First-principles data

cubic Ac3La (space group Pm-3m)
functional: DFT (PBE)
volume: 43.3 Å³/atom

hexagonal GaIrU (space group P-62m)
functional: r2SCAN meta-GGA
volume: 18.9 Å³/atom

orthorhombic CaDySi (space group Pnma)
functional: r2SCAN meta-GGA
volume: 26.8 Å³/atom

tetragonal BaNiP2Ru (space group P4/nmm)
functional: r2SCAN+rVV10
volume: 19.0 Å³/atom

Ga2Al2SeS5 (space group Pc)
functional: optB86b-vdW
volume: 22.1 Å³/atom

orthorhombic PtTi (space group Cmcm)
functional: DFT (PBE)
volume: 16.1 Å³/atom
measured: PtTi (Pm-3m): volume 16.26 Å³/atom (diffraction)

monoclinic GePRh4Sb2 (space group Pm)
functional: r2SCAN meta-GGA
volume: 16.8 Å³/atom

HfTeO4 (space group P21/c)
functional: r2SCAN+D4
volume: 12.5 Å³/atom

rhombohedral F3GaMg (space group R3m)
functional: r2SCAN meta-GGA
volume: 12.9 Å³/atom

Gd6N (space group P-31m)
functional: r2SCAN meta-GGA
volume: 29.3 Å³/atom

tetragonal CdCl2F4Pb2 (space group I4/mmm)
functional: r2SCAN+rVV10
volume: 17.6 Å³/atom

CaZrNi4 (space group F-43m)
functional: r2SCAN meta-GGA
volume: 14.2 Å³/atom